Compound & Symmetry & System & lab value & Theory & Remark & Result \\
\hline
Bi2InSbTe6 & - & atomically thin sheet & - & PBE+D3(BJ) & doubtful & ionization energy 5.24 eV \\
trigonal Ga4SSe2Te & P3m1 & - & - & SevenNet-l3i5+D3(BJ) (machine-learned potential) & - & frequency of the lowest Γ-point optical mode (negative values denote imaginary frequencies) 14.66 cm-1 \\
trigonal CdMgS4Zn2 & P3m1 & (0001) biaxial strain, ε = +0.5% & - & GGA-PBEsol & - & static relative permittivity 8.7 \\
Mg2Cd2Zn3O7 & R3m & +1.2% biaxial strain in the (0001) plane & - & GGA-PBE & - & strain energy per atom 2.054 meV per atom; average in-plane stress (tensile positive) 2.161 GPa \\
rock-salt CTi & - & - & volume 10.13 Å³/atom (diffraction) & GFN1-xTB (tight binding) & - & average volume per atom 9.8 Å³ per atom \\
trigonal MnPSbV & P3m1 & under an applied pressure of 2 GPa & - & MACE-MPA-0 (machine-learned potential) & - & average volume per atom 15.5 Å³ per atom \\
B2 CoFe & Pm-3m & (001) biaxial strain, ε = -2.4% & - & MEAM (force field) & - & strain energy per atom 5.482 meV per atom; average in-plane stress (tensile positive) -2.823 GPa \\
monoclinic AlIn2N5Sc2 & C2/m & - & - & mBJ & - & electron band mass 0.66 m_e \\